Q: What does PET-OMat-S (machine-learned potential) give for tetragonal SnAu2Sr3 (#123)?
A: The bulk elastic modulus is 34 GPa.

Q: What does HSE give for a LiNbO3-type TiMgO3(11-20) slab (t_film = 7.6 Å)?
A: The E_vac − E_VBM is 8.02 eV.

Task: estimate the HISS result for Eu on the Sr site (14-fold site) in hexagonal Bi3Sr5 (#193) (on 1 of 20 sublattice sites) (remark: doubtful).
Answer: total spin magnetic moment of the cell 7 μ_B

Task: estimate the GGA-PBEsol result for a neutral Al-site vacancy in hexagonal Al3CuNiPdZr3 (#174) (27 atoms per supercell).
Answer: DOS near EF (about ±0.4 eV) 0.714 states/eV per atom

Task: estimate the WC result for Li2SiO3 (Cmc21) (remark: doubtful: it includes the strain energy of another functional's geometry).
Answer: formation energy per atom -2.57 eV atom⁻¹
Measurements on it find a formation enthalpy of -1648 kJ/mol (powder, 298.15 K, hydrofluoric acid solution calorimetry).

Task: estimate the r²SCAN result for Zr4GeSi (P4/mcc).
Answer: formation energy per atom -0.83 eV atom⁻¹

Task: estimate the rVV10 result for a neutral V-on-Ta antisite (site 1 of 2) in Ta2WVS8 (P3m1) (36-atom cell).
Answer: average outward movement of the atoms coordinating the defect site -0.058 angstrom and maximum host-atom displacement Δr_max 0.059 angstrom

Task: estimate the PET-OMat-S (machine-learned potential) result for a neutral Ru-site vacancy in cubic AlCoRu (#216) (24 atoms per supercell, pure elements as reference).
Answer: formation energy -0.38 eV

Q: What does SG4 give for Ca on the Sr site in monoclinic In4PdSr (#11) (on 1 of 4 sublattice sites) (remark: doubtful: it includes the strain energy of another functional's geometry)?
A: The ΔE_sub is 0.12 eV.

Task: estimate the SevenNet-0 (machine-learned potential) result for tetragonal Ga2Co2Sr (#139).
Answer: lowest zone-center optical phonon frequency (negative if imaginary) 66.27 1/cm

Q: What does r²SCAN give for a neutral La-on-Pt antisite in hexagonal Ni6Pt2LaCaB2 (#191) (36 atoms per supercell, pure elements as reference)?
A: The formation energy is 1.09 eV.

Q: What does HSE give for a neutral O interstitial in PdSn2 (Fm-3m) (24-atom cell)?
A: The DOS near EF (about ±0.4 eV) is 0.313 states/eV per atom.